First-principles data

r2SCAN predicts that CaMgS2 in P4/mmm has a min. optical phonon freq. at Γ (imag. as negative) of 114.9 cm⁻¹. HSE06 gives hexagonal CsY2TlSe4 in P-6m2, No. 187 (uniaxial strain ∥ [0001]: -1%) a computed band gap of 2.29 eV. DD-RSH-CAM gives Rb2ZnGeSe4 in I-42m (-3% biaxial strain in the (100) plane, other dimensions held) a computed band gap of 3.26 eV. AM05 gives tetragonal Pt2AuZn3 in P4/mmm, No. 123 (under 4.5 GPa) a cell volume per atom of 14.1 Å^3/atom. PET-MAD-S 1.6 (machine-learned potential) gives Cu3Au-type Pt3In a formation enthalpy of -0.44 eV atom⁻¹. MACE-MPA-0+D3(BJ) (machine-learned potential) gives AsSeI in P21/m (remark: without LO-TO splitting) an ω_max(Γ) of 252 cm⁻¹. HISS gives tetragonal CuIn3Sb2Te2 in P-4m2, No. 115 (uniaxial strain ∥ [100]: -3%) a cell volume per atom of 31.8 Å^3/atom. TPSS gives tetragonal Ba2HFCl2 in P-4m2, No. 115 a computed band gap of 4.26 eV. r2SCANh gives In2Al4P3As3 in P3m1 (on the lattice of Ga2Al4P3As3) a computed band gap of 2.16 eV. PBEsol predicts that monoclinic Hf3ZrZn2N2 in Cm, No. 8 has a compression modulus of 149 GPa. vdW-DF2 gives monoclinic Nb6V4CrFe in C2/m, No. 12 a cell volume per atom of 16.2 Å^3/atom. HSE06 predicts that triclinic In2SnTe2S3 in P1, No. 1 has a harmonic mean of the directional hole effective masses of 0.629 m_e. mBJ predicts that Ag2CdGeS2Se2 in Fmm2 has an electron effective mass m* of 0.21 m_e. In experiments on Al0.6Ga0.4N (alloy, wurtzite, P63mc), the band gap is 4.72 eV (film, 295 K, optical transmission). mBJ gives Ga2Al3N5 in R3m a computed band gap of 3.90 eV. LDA predicts that RbBrCl2 in R-3m has a compression modulus of 20 GPa. r2SCAN predicts that tetragonal YNi2Si2 in I4/mmm, No. 139 (+2% equibiaxial strain in (110), other strain components zero) has a min. optical phonon freq. at Γ (imag. as negative) of 127.8 cm⁻¹. PBEsol predicts that monoclinic Ca3ZnO4 in Pm, No. 6 has a computed band gap of 1.99 eV. r2SCAN predicts that kesterite-type copper zinc tin sulphide (uniaxial strain ∥ [001]: -1.5%) has an elastic strain energy of 0.735 meV atom⁻¹ and a uniaxial stress σ (positive in tension) of -0.786 GPa. TPSSh gives trigonal Pb2SnSTe2 in P3m1, No. 156 (+1.6% (0001) biaxial strain) a computed band gap of 0.67 eV. PBEsol gives SrPtTeO6 in P312 a cell volume per atom of 14.1 Å^3/atom. r2SCAN predicts that orthorhombic La2CoNi5Cu4 in Cmmm, No. 65 has a computed band gap of 0.00 eV. When ScNi (Pm-3m) is measured, the formation enthalpy is -89.3 kJ/mol (give or take 0.024, by direct synthesis calorimetry). r2SCAN predicts that ScNi in Pm-3m has a formation enthalpy of -0.49 eV atom⁻¹. HISS gives monoclinic In2BNP2 in Cm, No. 8 (uniaxial strain ∥ [001]: -0.75%) a cell volume per atom of 16.6 Å^3/atom. PBEsol gives TaNb2Pd3 in P4/mmm a room-temperature resistivity of 14.4 μΩ-cm. PBEsol gives cubic CoMnCr4Se8 in F-43m, No. 216 (remark: not the ground state; without LO-TO splitting) an ω_max(Γ) of 270 cm⁻¹. Experiment gives unstrained LiNbO3 (R-3) a highest zone-centre phonon of 738 cm⁻¹ (powder, Raman scattering). r2SCAN predicts that ferroelectric lithium metaniobate in R3c, No. 161 ([0001], [1-100] shear strain component = +1.2%) (remark: without LO-TO splitting) has an ω_max(Γ) of 889 cm⁻¹. r2SCAN predicts that tetragonal MgAgCu in P4/nmm, No. 129 has a density of states within about 0.2 eV of the Fermi energy of 0.296 states/eV per atom, a ħω_p (directional average) of 7.802 eV, an ab-plane unscreened plasma frequency of 7.894 eV, a c-axis unscreened plasma energy of 7.614 eV, a direction-averaged resistivity scaling figure of merit (ρ0λ) of 9.570 10⁻¹⁶ Ω m² and a ρλ perpendicular to the c-axis of 9.088 10⁻¹⁶ Ω m². r2SCAN gives tetragonal LiIn5 in P4/mmm, No. 123 a density of states within about 0.2 eV of the Fermi energy of 0.434 states/eV per atom. PBEsol gives tetragonal NaAgGa2Te4 in I-4, No. 82 a computed band gap of 0.72 eV. optB88-vdW+SOC predicts that tetragonal Mn3Ni2 in P4/mmm, No. 123 (remark: doubtful) has a density of states within about 0.2 eV of the Fermi energy of 0.910 states/eV per atom, a maximum local spin moment of 3.402 Bohr magnetons and a magnitude of the largest atomic orbital magnetic moment of 0.050 Bohr magnetons. PBEsol gives monoclinic HfMo2PtS8 in C2/m, No. 12 a min. optical phonon freq. at Γ (imag. as negative) of -49.36 cm⁻¹. TM predicts that B2 RhAl in Pm-3m has a density of states within about 0.2 eV of the Fermi energy of 0.271 states/eV per atom, a mean magnitude of the group velocity on the Fermi surface of 5.594 10⁵ m/s, a ħω_p (directional average) of 4.799 eV and a direction-averaged resistivity scaling figure of merit (ρ0λ) of 17.66 10⁻¹⁶ Ω m².